Simulation summary

Within r2SCAN, cubic IrMn3Ge (space group P2_13) is found to have a rigidity modulus of 65.1 GPa, a modulus of elasticity of 168 GPa, a Poisson ratio (ν) of 0.29, a calculated density of 9.76 g cm⁻³, a bulk modulus −V(∂P/∂V) of 136 GPa and a Ranganathan–Ostoja-Starzewski anisotropy index of 0.04.
monoclinic nickel ultraphosphate (space group P2_1/c) was studied in r2SCAN+U, where its effective hole mass parallel to a equals 2.2 m_e.
C4H10I3NZr (space group P-1) was studied in r2SCAN + SOC, where its valence-band spin-splitting energy equals 0.00 meV, its coefficient α of the SOC-induced valence-band spin splitting equals 0.00 eV Å, its conduction-band spin splitting Δc equals 0.00 meV and its conduction-band spin-splitting coefficient α equals 0.00 eV Å.
Within r2SCAN+rVV10, triclinic C15H13NO3 (space group P-1) is found to have a 2p orbital population per C atom (occupied states) of 2.8, an occupied C 2p band center relative to the valence band maximum of -4.69 eV, a 1s orbital population per H atom (occupied states) of 0.7, an occupied H 1s band center relative to the valence band maximum of -5.52 eV, a 2p orbital population per O atom (occupied states) of 4.3 and an occupied O 2p band center relative to the valence band maximum of -4.30 eV.
Within r2SCAN, orthorhombic Nb2CrCaN4 (space group Cmcm) is found to have a ρ × λ (worst axis) of 160 ×10⁻¹⁶ Ω m².
Within r2SCAN, VMn2Ga5 (space group I4/mmm) is found to have a computed band gap of 0.00 eV.
K4V2O7 (space group C2/m) was studied in r2SCAN, where its electron effective mass mn* (density of states) equals 5.0 m_e, its effective DOS Nc (T = 300 K) equals 2.8e+20 cm^-3, its spacing of the two lowest CBs equals 0.02 eV, its hole mass equals 5.8 m_e, its effective hole mass for density of states calculations equals 5.2 m_e and its Nv at room temperature equals 3e+20 cm^-3.
monoclinic YGeF7 (space group P2_1) was studied in r2SCAN, where its zz component of the Y electric-field-gradient tensor in its principal axis system equals -5.53 ×10²¹ V/m², its EFG asymmetry (Y) equals 0.84, its zz component of the Ge electric-field-gradient tensor in its principal axis system equals 1.37 ×10²¹ V/m², its EFG asymmetry (Ge) equals 0.86, its absolute value of eQV_zz/h at the germanium nucleus equals 6.49 MHz and its highest zero-field quadrupole resonance frequency of the Ge nuclei equals 1.01 MHz.
Within r2SCAN, monoclinic Cu4Ba3Si4 (space group C2/m) is found to have an interband contribution to ε2 at 3 eV of 8.1 and an interband contribution to ε2 at 5 eV of 7.0.
tetragonal Pt5Ru3 (space group P4/mmm) was studied in r2SCAN, where its CIE L* equals 89, its CIELAB red-green coordinate a* equals 0.00, its b* coordinate in CIELAB colour space equals 1 and its chroma (C*ab) equals 1.
Within r2SCAN, rhombohedral PuScO4 (space group R-3m) is found to have a volume magnetization μ0M of 0.50 T.
Within r2SCAN, trigonal AuIrCa6 (space group P-31c) (remark: metallic, and in good metals electrons carry most of the heat) is found to have a B/G ratio of 2.12, a speed of sound (longitudinal) of 3.26 km s⁻¹, a transverse sound velocity of 1.76 km s⁻¹, an average speed of sound of 1.96 km s⁻¹, a Debye characteristic temperature of 178 K and a glass limit of κ_lat of 0.35 W/m·K.
Within r2SCAN, Sc6RhAs2 (space group P-62m) is found to have a hyperbolic spectral bandwidth Δ(ħω) of 0.00 eV and an average imaginary part of the interband relative permittivity (800–2500 nm) of 33.
Ag2Au4Zn5 (space group C2/m) was studied in r2SCAN, where its computed band gap equals 0.00 eV.
monoclinic Np3AlRb2O12 (space group C2/m) was studied in r2SCAN+U, where its first-neighbor distance r(Al–O) equals 1.89 Å, its first-neighbor distance r(Np–O) equals 1.91 Å and its first-neighbor distance r(Rb–O) equals 3.14 Å.
Mn2HfS4 (space group P4122) was studied in r2SCAN, where its E_f equals -1.39 eV per atom.
hexagonal PtSrSb (space group P6_3/mmc) was studied in r2SCAN+rVV10 (remark: metallic, and in good metals electrons carry most of the heat), where its B/G ratio equals 2.64, its speed of sound (longitudinal) equals 3.57 km s⁻¹, its transverse sound velocity equals 1.79 km s⁻¹, its average speed of sound equals 2.01 km s⁻¹, its Debye characteristic temperature equals 200 K and its glass limit of κ_lat equals 0.45 W/m·K.
Within r2SCAN+rVV10, LiCa2ScTe4 (space group P2/m) is found to have an absolute value of eQV_zz/h at the scandium nucleus of 9.68 MHz and a highest zero-field quadrupole resonance frequency of the Sc nuclei of 2.07 MHz.
Ruthenium-99 Mössbauer spectra of orthorhombic Ru5Y2B4 (space group Fmmm) was studied in r2SCAN, where its mean IS (vs. metallic Ru) equals -0.10 mm/s.
triclinic Lu4B3C4 (space group P-1) was studied in r2SCAN, where its ħω_p equals 3.49 eV, its rms electron group velocity at EF equals 6.04 ×10⁵ m/s, its figure of merit ρ0λ equals 25.4 ×10⁻¹⁶ Ω m², its plasma frequency along the direction where it is lowest equals 2.23 eV, its Drude plasma energy (maximum over directions) equals 4.17 eV and its figure of merit ρλ along the optimal transport axis equals 18.6 ×10⁻¹⁶ Ω m².
Within r2SCAN, orthorhombic GaMoB (space group Cmcm) is found to have an absolute value of eQV_zz/h at the gallium nucleus of 16.5 MHz, a highest zero-field quadrupole resonance frequency of the Ga nuclei of 8.55 MHz, a zz component of the B electric-field-gradient tensor in its principal axis system of 0.46 ×10²¹ V/m², an EFG asymmetry (B) of 0.41, an absolute value of eQV_zz/h at the boron nucleus of 0.454 MHz and a highest zero-field quadrupole resonance frequency of the B nuclei of 0.233 MHz.
Within r2SCAN + SOC, Li3Mg2TaO6 (space group C2/m) is found to have a valence-band spin-splitting energy of 0.00 meV, a coefficient α of the SOC-induced valence-band spin splitting of 0.00 eV Å, a conduction-band spin splitting Δc of 0.00 meV and a conduction-band spin-splitting coefficient α of 0.00 eV Å.
In experiments on AgFeO2 (P63/mmc), the Curie-Weiss temperature is -122 K (from the magnetic susceptibility, on a powder). monoclinic silver ferrite (space group C2/c) was studied in r2SCAN+U, where its Curie–Weiss temperature equals -66 K.
Within r2SCAN+rVV10, tetragonal FeLa6Br10 (space group P4_1) is found to have a first-neighbor distance r(La–Fe) of 2.26 Å and a first-neighbor distance r(La–Br) of 2.97 Å.
Within r2SCAN+rVV10, tetragonal BiSnIn2 (space group P4mm) is found to have a N(EF) with SOC of 0.48 per eV per atom.
Within r2SCAN, hexagonal Al3IrMg2 (space group P6_3/mmc) is found to have a ρ × λ (worst axis) of 17.7 ×10⁻¹⁶ Ω m².
Within r2SCAN, tetragonal Cu12Ca (space group I4/mmm) is found to have a Ca 3d PDOS at EF (states/eV/Ca atom) of 0.28 and a Cu 3d PDOS at EF (states/eV/Cu atom) of 0.089.
Within r2SCAN, tetragonal Au4CuPd4 (space group I4/mmm) is found to have a 4d orbital population per Pd atom (occupied states) of 9.4, a centre of gravity of the occupied Pd 4d states with respect to the Fermi energy of -2.13 eV, a 3d orbital population per Cu atom (occupied states) of 9.8, a centre of gravity of the occupied Cu 3d states with respect to the Fermi energy of -2.00 eV, a 5d orbital population per Au atom (occupied states) of 9.7 and a centre of gravity of the occupied Au 5d states with respect to the Fermi energy of -4.15 eV.
Within r2SCAN, monoclinic NbFeNaS3 (space group P2_1/m) is found to have a largest local spin moment inside an integration sphere of 2.70 Bohr magnetons.
Within r2SCAN+rVV10, monoclinic C16H12Cl4N2 (space group P2_1/c) is found to have a 3p orbital population per Cl atom (occupied states) of 5.0 and an occupied Cl 3p band center relative to the valence band maximum of -3.71 eV.
Within r2SCAN+rVV10, CsRbPbS2 (space group C2/m) is found to have a ΔE(VB1–VB2) of 0.26 eV.
Within r2SCAN, monoclinic NbCuO3 (space group C2/m) is found to have an elastic modulus c46 of -6.6 GPa.